Computed values

Rb2GeW3O12 (#212); r2SCAN; formation enthalpy: -2.30 eV per atom
Ca2TaO4 (#61); r2SCAN; formation enthalpy: -3.08 eV per atom
BiBeSiBO6 (Pca21); r2SCAN+rVV10; formation enthalpy: -2.52 eV per atom
YCCl (C2/m); rev-vdW-DF2; formation enthalpy: -1.42 eV per atom
V2Mo2O11 (#11); r2SCAN; formation enthalpy: -2.23 eV per atom
ReAl2 (#71), spin polarisation off; r2SCAN; formation enthalpy: -0.29 eV per atom
ThTiO4 (I41/amd); r2SCAN; formation enthalpy: -3.73 eV per atom
CsY2AsS2 (#164); r2SCAN; formation enthalpy: -2.03 eV per atom
K8Pb8O11 (P2), no spin; r2SCAN; formation enthalpy: -1.33 eV per atom
Cd2SiO4 (Fd-3m); r2SCAN+rVV10; formation enthalpy: -2.01 eV per atom
Sc4TaC4 (#12); r2SCAN; formation enthalpy: -0.70 eV per atom
Ho3Pa3Hf2O16 (#229); HSE06; formation enthalpy: -3.78 eV per atom
Sr3C14O3 (#2); r2SCAN+rVV10; formation enthalpy: -0.83 eV per atom
YAgAsBr (P-3m1); r2SCAN+rVV10; formation enthalpy: -1.25 eV per atom
Sc8Hf6N9 (#166); r2SCAN; formation enthalpy: -1.68 eV per atom
LaRu2P2 (#71); r2SCAN; formation enthalpy: -1.13 eV per atom
HfNBr (#59); r2SCAN; formation enthalpy: -1.91 eV per atom
L21 Co2MnGe; r2SCAN; formation enthalpy: -0.27 eV per atom; vs expt.: formation enthalpy -126.4 kJ/mol (powder, 298 K, high-temperature direct synthesis calorimetry)
Ba9Zr8TeO27 (#8); r2SCAN; formation enthalpy: -3.40 eV per atom
GeSi2O6 (#15); r2SCAN; formation enthalpy: -2.59 eV per atom
ordered BeSe0.5S0.5 (#122); HSE06+D3; formation enthalpy: -1.06 eV per atom
Ba2ZnS3 (#62); r2SCAN; formation enthalpy: -1.96 eV per atom
K4Mn15S21 (#12); r2SCAN; formation enthalpy: -1.05 eV per atom
FeAlB (Cmcm); r2SCAN; formation enthalpy: -0.18 eV per atom
Mg4Mo2O9 (#15); r2SCAN+U; formation enthalpy: -2.55 eV per atom
ordered Hf0.5Zr0.5Se1.5S0.5 (#156); HSE06; formation enthalpy: -1.60 eV per atom
ordered Cd0.5Zn0.5In2Se2S2 (#216); r2SCAN+rVV10; formation enthalpy: -0.77 eV per atom
CsZnAmSe2S (#63); r2SCAN; formation enthalpy: -1.51 eV per atom
Ti2Ga2O (#166); r2SCAN; formation enthalpy: -1.19 eV per atom
InAl3P4 (P-43m); HSE06; formation enthalpy: -0.63 eV per atom
Sb2SiO5 (P21/c); r2SCAN; formation enthalpy: -1.96 eV per atom
RbPt2IrSe6 (#12); r2SCAN+rVV10; formation enthalpy: -0.59 eV per atom